MgYTl (P-62m)
functional: PBE
cell parameter a: 7.564 Å
c lattice constant: 4.672 Å
crystallographic density D_x: 6.835 g/cm3
mean nearest-neighbour distance: 3.034 Å
shortest interatomic distance: 2.923 Å
experimental value: a = 7.505, c = 4.598 Å (diffraction)

germanium (P-3m1), Ge_i⁰ center, 36-atom simulation cell, +1.5% equibiaxial strain parallel to (0001)
functional: PBEsol
maximum host-atom displacement Δr_max: 0.104 Å

NbWS3Se (P3m1), Br substituting for S (site 2 of 3), 1 in 12
functional: optB88-vdW
remark: doubtful: it includes the strain energy of another functional's geometry
substitution energy E_sub: 0.90 eV

titanium monosilicide (Cmmm)
functional: PBEsol
density of electronic states g(E) within roughly 0.4 eV on either side of the Fermi level: 0.592 states/eV per atom

Rb2NaFeF6 (Fm-3m), K substituting for Rb, 1 in 8
functional: PBE
total spin moment m_s of the cell: 20 μB
largest atomic spin magnetic moment: 4.152 μB

Hf4CN (Cmmm), V substituting for Hf (next to 1 C and 2 N), 6.25% V
functional: r2SCAN
cell parameter a: 7.459 Å
b: 7.583 Å
c lattice constant: 3.271 Å
avg. dopant–NN distance (3 neighbors): 2.141 Å
volumetric strain based on volume per atom: -1.951 %

CuPt-ordered In0.5Ga0.5As (11-20) (R3m), thickness t = 4.2 Å
functional: r2SCAN
remark: doubtful: it includes the strain energy of another functional's geometry
specific surface energy: 0.48 J/m^2

MgZnGe2O6 (R3)
functional: SevenNet-l3i5 (machine-learned potential)
bulk modulus B: 161 GPa

KLaC4 (C2), v_C⁰ center (5-fold site), 24 atoms per supercell
functional: PBEsol
remark: doubtful
largest atomic spin magnetic moment: 0.710 μB

ordered W0.5Mo0.5O3 (Pmn21), 2D sheet, thickness 1 layer
functional: r2SCAN+rVV10
electron effective mass m*: 0.54 m_e

C54-titanium disilicide (001), thickness t = 6.4 Å
functional: r2SCAN
WF: 3.78 eV
experimental value: TiSi2 (Fddd): work function = 4 eV (approximate mid-value of reported values)

copper chromium diselenide (11-20) (R3m), thickness t = 3.6 Å
functional: LDA
net magnetic moment μ: 0.75 μB per atom

ordered Ga0.4Al0.6Sb (Imm2)
functional: r2SCAN
cell parameter a: 4.363 Å
b: 21.80 Å
c lattice constant: 6.158 Å
crystallographic density D_x: 4.702 g/cm3
mean nearest-neighbour distance: 2.664 Å
average nearest-neighbor distance around Ga (CN = 4): 2.662 Å

MnP, (100) film, about 8 Å thick
functional: HSE06
largest atomic spin magnetic moment: 3.587 μB

Mo2WSn6 (C222)
functional: PBE
remark: doubtful: it includes the strain energy of another functional's geometry
ΔH_mix relative to MoSn2 (P6222) and WSn2 (P6222): -2.799 meV per atom

InGa2Sb3 (100) (I-4m2), thickness t = 4.4 Å
functional: PBEsol
E_vac − E_VBM: 4.75 eV

WMoSe4 (Pmma), sheet, 2 layers
functional: SevenNet-0+D3(BJ) (machine-learned potential)
cleavage energy: 0.56 J/m^2

GaAlO3 (0001) (R-3), thickness t = 4.5 Å
functional: HSE06@PBE
calculated energy band gap: 4.39 eV
experimental value: GaAlO3 (alloy, R-3c): band gap = 6.45 eV (film, XPS energy-loss onset)

NaLiNb2O6 (R3), Ti_Nb center (site 2 of 2), 1 out of 8
functional: MACE-MPA-0 (machine-learned potential)
substitution energy E_sub: 0.64 eV

Hf2S2SeTe (P3m1), Lu substituting for Hf (6-fold site), 1 in 8
functional: MACE-MPA-0 (machine-learned potential)
remark: doubtful: it includes the strain energy of another functional's geometry
substitution energy E_sub: -0.29 eV

TiNbCu2 (100) (P2/m), thickness t = 9.6 Å
functional: PBEsol
WF: 3.88 eV

ordered Ga0.5Al0.5P (P3m1)
functional: MS2
remark: doubtful: it includes the strain energy of another functional's geometry
formation enthalpy: -0.58 eV per atom

NiGa2S4, sheet
functional: LDA+U
largest atomic spin magnetic moment: 1.515 μB

Al2CTe (R3m), Cd_Al center (4-fold site), 1 out of 32
functional: PET-OMat-S (machine-learned potential)
substitution energy E_sub: 1.31 eV

W2MoSi4Ge2 (C2)
functional: r2SCAN+D3(BJ)-ATM
ΔH_mix relative to W2MoSi6 (C222) and W2MoGe6 (C222): 30.88 meV per atom

lead(II) bromide (Pnma)
functional: rev-vdW-DF2
atomic volume: 36.2 Å^3/atom

emplectite (CuBiS2), (100)-oriented surface, thickness t = 6.2 Å
functional: PBEsol
mean nearest-neighbour distance: 2.359 Å
height difference between the highest and lowest nuclei in the film: 3.796 Å
shortest interatomic distance: 2.271 Å

Ga2CS (11-20) (R3m), thickness t = 8.8 Å
functional: PBE
mean nearest-neighbour distance: 2.082 Å
height difference between the highest and lowest nuclei in the film: 7.544 Å
shortest interatomic distance: 1.933 Å

ordered W0.5Mo0.5Te2 (Pmmn), 2D sheet, thickness 1 layer
functional: HSE06@PBE
calculated minimum vertical band gap: 1.572 eV

Cu2HfP2 (P-3m1)
functional: PBEsol
cell parameter a: 3.760 Å
c lattice constant: 6.065 Å
experimental value: a = 3.799, c = 6.16 Å (powder)

orthorhombic PdSe2 (Pbca), neutral Se vacancy, 24-atom cell, Se-rich
functional: rVV10
formation enthalpy: 1.12 eV

TiPdNi2Si4 (Pm), Al substituting for Si (site 3 of 4), 25% Al
functional: PBEsol
cell parameter a: 5.782 Å
b: 2.883 Å
c lattice constant: 6.511 Å
avg. dopant–NN distance (10 neighbors): 2.657 Å
volumetric strain based on volume per atom: 1.450 %